Computed values

EAM (force field) gives TiAgPt2 [P4/mmm] (remark: without LO-TO splitting) a top optical phonon of 252 cm⁻¹.
SevenNet-0 (machine-learned potential) gives orthorhombic InAlO3 [Imma] (remark: without LO-TO splitting) a top optical phonon of 677 cm⁻¹.
PBEsol predicts that rhombohedral Y2InGaN4 [R3m] (remark: without LO-TO splitting) has a top optical phonon of 588 cm⁻¹.
SevenNet-0 (machine-learned potential) gives rhombohedral Sb2Al3As5 [R3m] (remark: without LO-TO splitting) a top optical phonon of 302 cm⁻¹.
Experimentally, unstrained ZnSe (zinc blende, F-43m) has a highest zone-centre phonon of 205 cm⁻¹ (powder, 300 K, Raman scattering). PBE predicts that zinc-blende ZnSe (-1.5% (001) biaxial strain) (remark: without LO-TO splitting) has a top optical phonon of 201 cm⁻¹.
PBE+D3(BJ) predicts that rhombohedral AlBNP [R3m] (remark: without LO-TO splitting) has a top optical phonon of 853 cm⁻¹.
LDA gives B2 CoAl [Pm-3m] (+1% biaxial strain in the (001) plane, other dimensions held) (remark: without LO-TO splitting) a top optical phonon of 339 cm⁻¹.
LDA gives rutile-type WO2 (remark: without LO-TO splitting) a top optical phonon of 773 cm⁻¹.
In the lab, unstrained BN (hexagonal, AA' stacking, P63/mmc) shows a highest zone-centre phonon of 1366 cm⁻¹ (Raman spectroscopy). PET-OMAD-S (machine-learned potential) gives w-BN [P63mc] (+3.38% shear strain between [1-100] and [11-20]) (remark: without LO-TO splitting) a top optical phonon of 1130 cm⁻¹.
Experimentally, unstrained TiO2 (anatase, I41/amd) has a highest zone-centre phonon of 639 cm⁻¹ (powder, Raman). Buckingham (force field) predicts that anatase TiO2 ((001) plane strained biaxially by +3%, remaining dimensions unchanged) (remark: without LO-TO splitting) has a top optical phonon of 699 cm⁻¹.
SevenNet-0+D3(BJ) (machine-learned potential) gives trigonal Al3As2Sb [P3m1] (+1% (0001) biaxial strain) (remark: without LO-TO splitting) a top optical phonon of 337 cm⁻¹.
vdW-DF-C09 gives CdCl2-type CoCl2 (uniaxial strain ∥ [11-20]: +1.6%, transverse dimensions constant) (remark: without LO-TO splitting) a top optical phonon of 267 cm⁻¹.